formula & symmetry & case & observed & functional & remark & result \\
\hline
iron monoboride (FeB) & Pnma & -3% uniaxial deformation along [100] & unstrained FeB (beta-FeB type, Pnma): saturation moment per atom 0.55 μB (4 K, magnetometry) & GGA-PBEsol & - & net magnetic moment 0.53 μB/atom \\
IrNi$_3$Si$_4$ & Pm & (010) in-plane biaxial strain of +1.5%, no out-of-plane cell relaxation & - & GFN1-xTB (tight binding) & doubtful: it relaxed to a cell whose proportions differ from the given one's by over 8% & energy relative to the unstrained cell 5.184 meV/atom; mean in-plane stress, positive in tension 3.663 GPa \\
TaNb$_3$P$_4$ & Pm & - & - & GGA-PBE & - & volume 17.2 Å³/atom \\
TiNbAl6 & C2/m & - & - & DFT-LDA & - & density of states within about 0.2 eV of the Fermi level 0.330 states/eV per atom \\
molybdenum diselenide (MoSe$_2$) & - & 2D slab, ΔL/L$_0$ = +2% along the in-plane direction orthogonal to a shortest lattice vector, other dimensions clamped & - & GGA-PBEsol & - & mean distance to the nearest neighbour 2.518 Å; height between the outermost atoms 3.305 Å; shortest distance from Mo to its first shell of neighbours 2.518 Å; longest distance from Mo to its first shell of neighbours 2.530 Å \\
antifluorite lithium telluride & - & - & - & GW (G₀W₀@PBE) & - & calculated smallest direct gap 4.696 eV \\
Re$_2$Se$_3$Te & P3m1 & - & - & GGA-PBE & - & net magnetic moment 0.07 μB/atom \\
YSc$_2$N$_3$ & P$\bar{3}$m1 & (0001) in-plane biaxial strain of -4.5%, no out-of-plane cell relaxation & - & MACE-MPA-0 (machine-learned potential) & - & energy relative to the unstrained cell 79.57 meV/atom; mean in-plane stress, positive in tension -24.76 GPa \\